Computed values

## BaSr2Ga2Sn2 in Immm
r²SCAN results
mean atomic volume: 32.2 A^3/atom

## H6K2Zr in #40
r²SCAN results
mean atomic volume: 13.2 A^3/atom

## LiO6RuSr2 in #14
r²SCAN results
mean atomic volume: 11.9 A^3/atom

## α-ZrSi in Pnma
r²SCAN results
mean atomic volume: 17.7 A^3/atom
experimental value: volume = 17.41 Å³/atom (diffraction)

## AgBr6Hg2Rb in #15
r2SCAN+rVV10 results
mean atomic volume: 34.4 A^3/atom

## FeNbTe4 in #31
r2SCAN+rVV10 results
mean atomic volume: 25.6 A^3/atom

## TaNb14Ir in Cmmm
r²SCAN results
mean atomic volume: 17.7 A^3/atom

## Se4SnTi in #10
r2SCAN+rVV10 results
mean atomic volume: 24.7 A^3/atom

## Ba3CaSb2 in Immm
r2SCAN+rVV10 results
mean atomic volume: 40.3 A^3/atom

## C2KLaO6 in #15
r²SCAN results
mean atomic volume: 14.4 A^3/atom

## FeRu3Sc2 in #166
r²SCAN results
mean atomic volume: 15.8 A^3/atom

## CoSeO4·5H2O in P-1
r2SCAN+U+rVV10 results
mean atomic volume: 8.8 A^3/atom

## Na2TbAcSe4 in P2/m
r2SCAN+rVV10 results
mean atomic volume: 27.7 A^3/atom

## Pd9SbSn2 in #123
r²SCAN results
mean atomic volume: 16.1 A^3/atom

## Hf6O13Rb2 in #12
r²SCAN results
mean atomic volume: 15.5 A^3/atom

## Sr2Pt4Al3Ge in P-4m2
r²SCAN results
mean atomic volume: 19.7 A^3/atom

## Sr3CdBr8 in C222
r2SCAN+rVV10 results
mean atomic volume: 37.5 A^3/atom

## LiNpClF4 in C2/m
r²SCAN results
mean atomic volume: 17.1 A^3/atom

## Al14Fe3Y2 in #194
r²SCAN results
mean atomic volume: 15.7 A^3/atom

## Ba2PdPtSn4 in Amm2
r²SCAN results
mean atomic volume: 27.7 A^3/atom

## AlCaMg6 in #38
r²SCAN results
mean atomic volume: 23.8 A^3/atom

## La8In3Sn in Pmmn
r²SCAN results
mean atomic volume: 33.0 A^3/atom

## BaCuCm2O5 in #127
r²SCAN results
mean atomic volume: 14.3 A^3/atom

## CoTcCl6 in C2/m
r2SCAN+U+rVV10 results
mean atomic volume: 24.1 A^3/atom